{"formula": "Ga3Al2N2As3", "sg": "I-4m2", "xc": "mBEEF", "computed band gap [eV]": 0.00}
{"formula": "WRuCu₂", "sg": "Cmcm, #63", "xc": "HSE", "computed band gap [eV]": 0.00}
{"formula": "MgPd₅Al₄", "sg": "P4/mmm, #123", "xc": "HISS", "computed band gap [eV]": 0.00}
{"formula": "LaPtPb₃", "sg": "I4mm, #107", "xc": "WC", "computed band gap [eV]": 0.00}
{"formula": "In₂S₃ (indium sulfide)", "sg": "Imm2, #44", "case": "+2% [100] uniaxial strain", "xc": "HSE", "computed band gap [eV]": 1.89, "experimental value": "unstrained In2S3 (I41/amd): band gap = 2.12 eV (powder, optical characterisation)"}
{"formula": "RbHgScF6", "sg": "P312", "case": "+2.4% uniaxial strain along [11-20]", "xc": "SOGGA11-X", "computed band gap [eV]": 7.69}
{"formula": "Mg2Cu3Bi", "sg": "R-3m", "xc": "HISS", "computed band gap [eV]": 0.00}
{"formula": "D019 Fe₃Sn", "case": "sheared by +1.8% between the [11-20] and [0001] axes", "xc": "HISS", "computed band gap [eV]": 0.00}
{"formula": "LiLuC2O6", "sg": "R-3", "case": "+0.8% uniaxial strain along [0001]", "xc": "DFT-LDA", "computed band gap [eV]": 4.35}
{"formula": "Cd2HfSnO6", "sg": "R3", "case": "-1.5% biaxial strain in the (0001) plane", "xc": "HSE", "computed band gap [eV]": 3.71}
{"formula": "Na2Ga2S3Se", "sg": "P3m1", "case": "at 3 GPa", "xc": "DFT-LDA", "computed band gap [eV]": 0.00}
{"formula": "PtAgBi₂", "sg": "P-3m1, #164", "xc": "WC", "computed band gap [eV]": 0.00}